formula	symmetry	case	theory	result	experimental value
monoclinic Rh₁₀SnPb	C2/m	uniaxial strain ε = -1% along [100]	DFT (r2SCAN)	unit-cell edge length a 7.707 Å; unit cell dimension b 7.850 Å; unit-cell parameter c 6.189 Å; crystallographic density Dx 12.64 g cm⁻³; average nearest-neighbor distance 2.686 Å; shortest Rh nearest-neighbour distance 2.630 Å	-
tetragonal Zr₂Ge	I4/mcm	-	HISS+SOC	calculated bandgap 0.00 eV	-
cubic MgHfPt₂	Fm3̄m	-	LAK	electronic density of states near the Fermi level (within about 0.2 eV) 0.425 states/eV per atom; ⟨vF⟩ 8.887 10⁵ m/s	-
tetragonal bismuth oxyselenide	I4/mmm	under an applied pressure of 7.5 GPa	DFT (r2SCAN)	cell volume per atom 17.3 Å³/atom	Bi2O2Se (I4/mmm) at ambient pressure: volume = 18.49 Å³/atom (diffraction)